Computed values

WMoS2Se2 in P3m1 was studied in GW (G₀W₀@PBE), where its calculated electronic band gap equals 1.1 eV. Experimentally, WMoS2Se2 (alloy, P63/mmc) has an optical gap of 1.74 eV (nanostructure, UV-Vis absorbance).